We ran r2SCAN, quasi-harmonic to first order on EuPd3Se4 (space group Pm-3n) and found that its r2SCAN-calculated average linear thermal expansivity at T = 300 K is 8.7 ×10⁻⁶ K⁻¹, its linear thermal expansivity α averaged from 300 K to 1000 K using the r2SCAN meta-GGA is 9.2 ×10⁻⁶ K⁻¹, its r2SCAN Grüneisen parameter γ at 300 K is 1.24 and its (∂P/∂T)_V at 300 K (r2SCAN) is 2.29 MPa/K.

When orthorhombic sodium azide (space group Pnnm) is calculated with r2SCAN, quasi-harmonic to first order, the r2SCAN-calculated average linear thermal expansivity at T = 300 K is 37.0 ×10⁻⁶ K⁻¹, the r2SCAN Grüneisen parameter γ at 300 K is 1.33 and the (∂P/∂T)_V at 300 K (r2SCAN) is 2.79 MPa/K.

When orthorhombic calcium metastannate (space group Cmcm) is calculated with r2SCAN, quasi-harmonic to first order, the r2SCAN-calculated average linear thermal expansivity at T = 300 K is 9.0 ×10⁻⁶ K⁻¹, the linear thermal expansivity α averaged from 300 K to 1000 K using the r2SCAN meta-GGA is 10.4 ×10⁻⁶ K⁻¹, the r2SCAN Grüneisen parameter γ at 300 K is 1.45 and the (∂P/∂T)_V at 300 K (r2SCAN) is 3.86 MPa/K.

When hexagonal Mg<sub>3</sub>HfNi<sub>8</sub>Ga<sub>4</sub> (space group P-6m2) is calculated with r2SCAN, quasi-harmonic to first order, the r2SCAN-calculated average linear thermal expansivity at T = 300 K is 13.2 ×10⁻⁶ K⁻¹, the linear thermal expansivity α averaged from 300 K to 1000 K using the r2SCAN meta-GGA is 13.8 ×10⁻⁶ K⁻¹, the r2SCAN Grüneisen parameter γ at 300 K is 1.49 and the (∂P/∂T)_V at 300 K (r2SCAN) is 4.19 MPa/K.

We ran r2SCAN, quasi-harmonic to first order on Co4RhIr (space group P4/mmm) and found that its r2SCAN-calculated average linear thermal expansivity at T = 300 K is 7.8 ×10⁻⁶ K⁻¹, its linear thermal expansivity α averaged from 300 K to 1000 K using the r2SCAN meta-GGA is 8.3 ×10⁻⁶ K⁻¹, its r2SCAN Grüneisen parameter γ at 300 K is 1.61 and its (∂P/∂T)_V at 300 K (r2SCAN) is 5.17 MPa/K.

When sinoite (disilicon dinitride oxide) is calculated with r2SCAN, quasi-harmonic to first order, the r2SCAN-calculated average linear thermal expansivity at T = 300 K is 1.1 ×10⁻⁶ K⁻¹, the linear thermal expansivity α averaged from 300 K to 1000 K using the r2SCAN meta-GGA is 2.6 ×10⁻⁶ K⁻¹, the r2SCAN Grüneisen parameter γ at 300 K is 0.24 and the (∂P/∂T)_V at 300 K (r2SCAN) is 0.45 MPa/K. Experiment gives it a linear thermal expansion coefficient of 2.86 10⁻⁶/K (polycrystal, 100% dense, 293 to 473 K, differential dilatometry).

We ran r2SCAN, quasi-harmonic to first order on cubic BaInO<sub>3</sub> (space group Pm-3m) and found that its r2SCAN-calculated average linear thermal expansivity at T = 300 K is 16.6 ×10⁻⁶ K⁻¹, its linear thermal expansivity α averaged from 300 K to 1000 K using the r2SCAN meta-GGA is 18.0 ×10⁻⁶ K⁻¹, its r2SCAN Grüneisen parameter γ at 300 K is 2.29 and its (∂P/∂T)_V at 300 K (r2SCAN) is 5.59 MPa/K.

We ran r2SCAN, quasi-harmonic to first order on hexagonal GaTi<sub>3</sub>N<sub>2</sub> (space group P6<sub>3</sub>/mmc) and found that its r2SCAN-calculated average linear thermal expansivity at T = 300 K is 8.0 ×10⁻⁶ K⁻¹, its linear thermal expansivity α averaged from 300 K to 1000 K using the r2SCAN meta-GGA is 9.3 ×10⁻⁶ K⁻¹, its r2SCAN Grüneisen parameter γ at 300 K is 1.62 and its (∂P/∂T)_V at 300 K (r2SCAN) is 4.56 MPa/K.

When orthorhombic Be<sub>2</sub>GeO<sub>4</sub> (space group Pnma) is calculated with r2SCAN, quasi-harmonic to first order, the r2SCAN-calculated average linear thermal expansivity at T = 300 K is 4.7 ×10⁻⁶ K⁻¹, the linear thermal expansivity α averaged from 300 K to 1000 K using the r2SCAN meta-GGA is 7.3 ×10⁻⁶ K⁻¹, the r2SCAN Grüneisen parameter γ at 300 K is 0.62 and the (∂P/∂T)_V at 300 K (r2SCAN) is 1.66 MPa/K.

We ran r2SCAN, quasi-harmonic to first order on rhombohedral Os<sub>15</sub>PdSi<sub>16</sub> (space group R3) and found that its r2SCAN-calculated average linear thermal expansivity at T = 300 K is 4.4 ×10⁻⁶ K⁻¹, its linear thermal expansivity α averaged from 300 K to 1000 K using the r2SCAN meta-GGA is 4.6 ×10⁻⁶ K⁻¹, its r2SCAN Grüneisen parameter γ at 300 K is 0.99 and its (∂P/∂T)_V at 300 K (r2SCAN) is 2.67 MPa/K.

When monoclinic LaMoBO<sub>6</sub> (space group P2<sub>1</sub>) is calculated with r2SCAN, quasi-harmonic to first order, the r2SCAN-calculated average linear thermal expansivity at T = 300 K is 7.4 ×10⁻⁶ K⁻¹, the linear thermal expansivity α averaged from 300 K to 1000 K using the r2SCAN meta-GGA is 8.3 ×10⁻⁶ K⁻¹, the r2SCAN Grüneisen parameter γ at 300 K is 0.95 and the (∂P/∂T)_V at 300 K (r2SCAN) is 2.10 MPa/K.

We ran r2SCAN, quasi-harmonic to first order on hexagonal C40 titanium disilicide and found that its r2SCAN-calculated average linear thermal expansivity at T = 300 K is 9.5 ×10⁻⁶ K⁻¹, its linear thermal expansivity α averaged from 300 K to 1000 K using the r2SCAN meta-GGA is 10.7 ×10⁻⁶ K⁻¹, its r2SCAN Grüneisen parameter γ at 300 K is 1.63 and its (∂P/∂T)_V at 300 K (r2SCAN) is 4.19 MPa/K. In the lab, TiSi2 (Fddd) shows a linear thermal expansion coefficient of 12.5 10⁻⁶/K.

We ran r2SCAN, quasi-harmonic to first order on hexagonal TmZr<sub>3</sub> (space group P6<sub>3</sub>/mmc) and found that its r2SCAN-calculated average linear thermal expansivity at T = 300 K is 6.9 ×10⁻⁶ K⁻¹, its linear thermal expansivity α averaged from 300 K to 1000 K using the r2SCAN meta-GGA is 7.4 ×10⁻⁶ K⁻¹, its r2SCAN Grüneisen parameter γ at 300 K is 0.99 and its (∂P/∂T)_V at 300 K (r2SCAN) is 1.63 MPa/K.

When hexagonal PdHg (space group P6<sub>3</sub>/mmc) is calculated with r2SCAN, quasi-harmonic to first order, the r2SCAN-calculated average linear thermal expansivity at T = 300 K is 20.7 ×10⁻⁶ K⁻¹, the r2SCAN Grüneisen parameter γ at 300 K is 2.58, the (∂P/∂T)_V at 300 K (r2SCAN) is 5.78 MPa/K, the axial thermal expansivity along a at T = 300 K from r²SCAN is 28.9 ×10⁻⁶ K⁻¹, the α<sub>b</sub> (300 K, r2SCAN) is 28.9 ×10⁻⁶ K⁻¹ and the r²SCAN linear thermal expansion coefficient α<sub>c</sub> at 300 K is 4.2 ×10⁻⁶ K⁻¹.

When tetragonal MnCrN<sub>2</sub> (space group P4/mmm) is calculated with r2SCAN, quasi-harmonic to first order, the r2SCAN-calculated average linear thermal expansivity at T = 300 K is 6.8 ×10⁻⁶ K⁻¹, the linear thermal expansivity α averaged from 300 K to 1000 K using the r2SCAN meta-GGA is 8.2 ×10⁻⁶ K⁻¹, the r2SCAN Grüneisen parameter γ at 300 K is 1.38 and the (∂P/∂T)_V at 300 K (r2SCAN) is 4.90 MPa/K.

We ran r2SCAN, quasi-harmonic to first order on pyrochlore LHO (space group Fd-3m) and found that its r2SCAN-calculated average linear thermal expansivity at T = 300 K is 9.0 ×10⁻⁶ K⁻¹, its linear thermal expansivity α averaged from 300 K to 1000 K using the r2SCAN meta-GGA is 10.0 ×10⁻⁶ K⁻¹, its r2SCAN Grüneisen parameter γ at 300 K is 1.97 and its (∂P/∂T)_V at 300 K (r2SCAN) is 4.65 MPa/K. Experimentally, La2Hf2O7 (Fd-3m) has a linear thermal expansion coefficient of 8.76 10⁻⁶/K.